Benchmark for Na6Mg(SO4)4 (P21/c)

Density
- calculated, r2SCAN meta-GGA: 2.73 g/cm³
- calculated, r2SCAN+rVV10: 2.8 g/cm³
- measured: 2.694 g/cm³ (vanthoffite)
- measured: 2.69 g/cm³ (vanthoffite)

Volume
- calculated, r2SCAN meta-GGA: 12.33 Å³/atom
- calculated, r2SCAN+rVV10: 12.01 Å³/atom
- measured: 12.57 Å³/atom (diffraction)